Simulation summary

crystal; space group; theory; remark; V/N [Å³/atom]; experiment
Fe3Mn; Pm-3m; PBEsol; doubtful; 10.0; -
K4ZnAs2; #20; PBEsol; -; 32.6; K4ZnAs2 (R-3m): volume = 36.67 Å³/atom (293 K, diffraction)